In experiments on NbCo2 (Fd-3m), the volume is 12.95 Å³/atom (diffraction). With MACE-MPA-0 (machine-learned potential), we obtain for orthorhombic NbCo2 (space group Cmcm) an average volume per atom of 12.8 Å³ per atom.
Experiment gives Pu (P21/m) a volume of 20.03 Å³/atom (diffraction). With PBEsol+SOC, we obtain for orthorhombic plutonium (space group Fddd) (remark: doubtful: it relaxed to a cell whose proportions differ from the given one's by over 8%) an average volume per atom of 16.9 Å³ per atom.
With PBEsol, we obtain for YMoW3Cu3O12 (space group R-3) an average volume per atom of 10.7 Å³ per atom.
With PBEsol, we obtain for monoclinic Mn5BeTe6 (space group Cm) (remark: not the ground state) an average volume per atom of 28.9 Å³ per atom.
When BaAgBi (P63/mmc) is measured, the volume is 32.39 Å³/atom (diffraction). Calculations on BaAgBi (space group P63/mmc) with PET-OMAD-S (machine-learned potential) yield an average volume per atom of 32.1 Å³ per atom.
With PBEsol, we obtain for monoclinic InGa3P2As2 (space group Cm) an average volume per atom of 22.6 Å³ per atom.
Calculations on tetragonal Ag4Cu (space group P4/nmm) with r2SCAN yield an average volume per atom of 16.2 Å³ per atom.
Calculations on monoclinic Ca5N2Se2 (space group C2/m) with r2SCAN yield an average volume per atom of 21.8 Å³ per atom.
Calculations on monoclinic Pt3SeS5 (space group Cm) with r2SCAN+D3(BJ) yield an average volume per atom of 19.0 Å³ per atom.
With PBEsol, we obtain for CrAs2 (space group C2/m) an average volume per atom of 14.8 Å³ per atom.
With PBEsol, we obtain for trigonal MgYAl4 (space group P-3m1) an average volume per atom of 19.1 Å³ per atom.
With r2SCAN, we obtain for trigonal Sc3AgZn8 (space group P3m1) an average volume per atom of 16.1 Å³ per atom.
With SevenNet-l3i5 (machine-learned potential), we obtain for rhombohedral PdRuF6 (space group R-3) an average volume per atom of 13.9 Å³ per atom.
Calculations on tetragonal Tl2MnSiSe4 (space group I-42m) with r2SCAN (remark: not the ground state) yield an average volume per atom of 26.8 Å³ per atom.
Calculations on H4NI (space group P4/nmm) with r2SCAN+D3(BJ) yield an average volume per atom of 13.4 Å³ per atom.
With r2SCAN, we obtain for hexagonal HfPtAl (space group P-62m) an average volume per atom of 17.4 Å³ per atom.
With PBEsol, we obtain for triclinic Ti4Ta3MoC6 (space group P1) an average volume per atom of 11.7 Å³ per atom.
With Stillinger-Weber (force field), we obtain for monoclinic HgZn2STe2 (space group Cm) an average volume per atom of 26.7 Å³ per atom.
Calculations on tetragonal VPd7 (space group I4/mmm) with MEAM (force field) yield an average volume per atom of 14.6 Å³ per atom.
Calculations on tetragonal Zr2Au2In (space group P42/mnm) with r2SCAN+rVV10 yield an average volume per atom of 20.1 Å³ per atom.
With r2SCAN, we obtain for tetragonal CdZn4O5 (space group I-4) an average volume per atom of 12.6 Å³ per atom.
With PBEsol, we obtain for Fe3Pt5Co2 (space group P2/m) an average volume per atom of 13.2 Å³ per atom.
Calculations on tetragonal TaV2Mn3 (space group P4/mmm) with PBEsol yield an average volume per atom of 12.3 Å³ per atom.
Calculations on hexagonal ZrFeSb (space group P63mc) with r2SCAN+rVV10 yield an average volume per atom of 18.6 Å³ per atom.